- chalcopyrite CdSiAs2 (I-42d): QSGW with the vertex band gap by QSGW with the vertex 1.56 eV, least direct gap by QSGW with the vertex 1.56 eV [experiment: band gap 1.55 eV, band gap 1.52 eV (chalcopyrite, 300 K, direct, undoped)]